{"formula": "orthorhombic SiS₂", "xc": "PBE+D3(BJ)", "length of lattice vector a [angstrom]": 5.393, "length of lattice vector b [angstrom]": 9.556, "cell length c [angstrom]": 5.520, "volumetric mass density [g cm⁻³]": 2.153, "average nearest-neighbour interatomic distance [angstrom]": 2.139, "experiment": "a = 5.564 Å (structure determination, on the paper's own axes), density = 2020 kg/m³ (298 K)"}
{"formula": "In₂AlN₃", "sg": "I4̄m2, no. 119", "xc": "DFT-PBE", "length of lattice vector a [angstrom]": 3.402, "cell length c [angstrom]": 14.57, "volumetric mass density [g cm⁻³]": 5.882, "average nearest-neighbour interatomic distance [angstrom]": 2.056}
{"formula": "CoAg₃Cu₂", "sg": "P4mm, no. 99", "case": "at 4.5 GPa", "xc": "DFT-PBE", "length of lattice vector a [angstrom]": 2.773, "cell length c [angstrom]": 11.10, "volumetric mass density [g cm⁻³]": 9.913, "average nearest-neighbour interatomic distance [angstrom]": 2.604, "min. Co–1NN distance [angstrom]": 2.470, "ΔV/V [%]": -3.541}
{"formula": "ordered NiGe₀.₁₂₅Si₀.₈₇₅", "sg": "Pm, no. 6", "case": "+1.5% biaxial strain in the (100) plane", "xc": "DFT-r2SCAN", "length of lattice vector a [angstrom]": 5.094, "length of lattice vector b [angstrom]": 3.378, "cell length c [angstrom]": 11.38, "volumetric mass density [g cm⁻³]": 6.263, "average nearest-neighbour interatomic distance [angstrom]": 2.278, "min. Ni–1NN distance [angstrom]": 2.266}
{"formula": "BaAl₂HfO₆", "sg": "P4/mmm, no. 123", "xc": "DFT-PBEsol", "length of lattice vector a [angstrom]": 3.731, "cell length c [angstrom]": 7.433, "volumetric mass density [g cm⁻³]": 7.475, "average nearest-neighbour interatomic distance [angstrom]": 1.991}
{"formula": "Ni₆TiSi₂", "sg": "P6̄, no. 174", "case": "at 9 GPa", "xc": "DFT-PBEsol", "length of lattice vector a [angstrom]": 6.534, "cell length c [angstrom]": 2.589, "volumetric mass density [g cm⁻³]": 7.914, "average nearest-neighbour interatomic distance [angstrom]": 2.330, "average Ni-site bond length (first coordination sphere) [angstrom]": 2.452}
{"formula": "ordered Ta₀.₅Nb₀.₅C", "sg": "C2/m, no. 12", "case": "+0.8% uniaxial strain along [001]", "xc": "DFT-r2SCAN", "length of lattice vector a [angstrom]": 10.47, "length of lattice vector b [angstrom]": 3.158, "cell length c [angstrom]": 5.529, "volumetric mass density [g cm⁻³]": 11.00, "average nearest-neighbour interatomic distance [angstrom]": 2.231, "min. Ta–1NN distance [angstrom]": 2.222}
{"formula": "Y₃Sc₂InN₆", "sg": "Cm, no. 8", "case": "+1% biaxial strain in the (001) plane", "xc": "DFT-PBEsol", "length of lattice vector a [angstrom]": 14.60, "length of lattice vector b [angstrom]": 3.371, "cell length c [angstrom]": 6.623, "volumetric mass density [g cm⁻³]": 5.827, "average nearest-neighbour interatomic distance [angstrom]": 2.297, "min. In–1NN distance [angstrom]": 2.295}